| compound | space group | functional | remark | result | experiment |
|---|---|---|---|---|---|
| KPbNbTcO6 | F-43m, no. 216 | hybrid DFT (HSE06) | - | ΔE_f -2.0 eV/atom | - |
| Gd3Ni2 | Pnma, no. 62 | DFT (PBE) | - | maximum local magnetic moment 7.00 μ_B; saturation magnetisation μ_0M_s 0.00 T; magnitude of the spin polarisation of the Fermi-level density of states 0.0 %; energy by which FM order is favored over the best competing order -10 meV per magnetic atom | Gd3Ni2 (C2/m): net moment 4.2 μB/atom (at 5 K, by magnetisation, on a polycrystal) |
| cubic perovskite KUO3 | - | r²SCAN+U | - | bulk modulus 146 GPa; shear modulus μ 72 GPa | - |
| fresnoite-type Rb2V3O8 | - | r²SCAN+U | the magnetic order is undecided | magnetic moment per atom 0.1 μ_B/atom | - |
| Ir3SbS7 | R3, no. 146 | r²SCAN+rVV10 | - | ΔE_f -0.5 eV/atom | - |
| Li2CuBN2 | C2/m | r²SCAN+rVV10 | - | magnetic moment per atom 0.0 μ_B/atom | - |
| BaTaCN | P4/nmm, no. 129 | hybrid DFT (HSE06) | - | ΔE_f -0.8 eV/atom | - |
| NaCoF3 | P21/m | r²SCAN+U | - | maximum local magnetic moment 2.63 μ_B | NaCoF3 (Pnma): ordered moment 2.89 μB (for Co, 4 K, powder neutron diffraction) |